DFT results

DFT (r2SCAN) run on Y₃CmV₄O₁₆ (space group C222) finished: site moments (Cm) = 6.42 μB
DFT (r2SCAN) run on Li₂CePaSe₄ (lithium cerium protactinium selenide) (space group P2/m) finished: site moments (Ce) = 1.12 μB, site moments (Pa) = 1.30 μB
DFT (r2SCAN) run on intermetallic TiFeZn₄ (space group F4̄3m) finished: site moments (Ti) = -1.37 μB, site moments (Fe) = 2.82 μB, site moments (Zn) = -0.05 μB
r2SCAN+U run on PuTiO3Cl (space group C2/m) finished: site moments (Pu) = 4.30 μB
DFT (r2SCAN) run on Sr₂EuMoO₆ (strontium europium molybdenum oxide) (space group C2/m) finished: site moments (Eu) = 6.29 μB, site moments (Mo) = 0.30 μB
DFT (r2SCAN) run on intermetallic Ni₄Pt₄Cu₅ (space group I4/m) finished: site moments (Ni) = 0.89 μB, site moments (Pt) = 0.18 μB
DFT (r2SCAN) run on intermetallic VFe₂Pt (space group P4/mmm) finished: site moments (V) = -2.03 μB, site moments (Fe) = 2.69 μB, site moments (Pt) = 0.08 μB
r2SCAN+rVV10 run on Na₄Ac₃NpS₈ (sodium actinium neptunium sulfide) (space group R3̄m) finished: site moments (Np) = 3.67 μB
DFT (r2SCAN) run on BaCuHgF₆ (barium copper mercury fluoride) (space group C2) finished: site moments (Cu) = 0.76 μB
r2SCAN+rVV10 run on RbYPuBr₆ (rubidium yttrium plutonium bromide) (space group P3̄1c) finished: site moments (Y) = 0.06 μB, site moments (Pu) = 5.47 μB
r2SCAN+rVV10 run on Rb2CaUSe4 (space group P2/m) finished: site moments (U) = 2.01 μB
DFT (r2SCAN) run on Na₃PaNp₂N₆ (sodium protactinium neptunium nitride) (space group C2/m) finished: site moments (Np) = 1.79 μB
DFT (r2SCAN) run on Y₂AgGe (yttrium silver germanide) (space group P2₁/m) finished: site moments (Ge) = -0.03 μB
r2SCAN+U run on Rb₂UOCl₅ (space group I4mm) finished: site moments (U) = 0.79 μB, site moments (O) = -0.06 μB
DFT (r2SCAN) run on intermetallic SrCoZnGa₂ (space group P4/mmm) finished: site moments (Sr) = 0.09 μB, site moments (Co) = 0.85 μB
DFT (r2SCAN) run on ScFe4Al8 (space group I4/mmm) finished: site moments (Sc) = -0.21 μB, site moments (Fe) = 1.92 μB; vs experiment: ordered moment = 1.19 μB (single crystal, for Fe, 8 K, single-crystal neutron diffraction)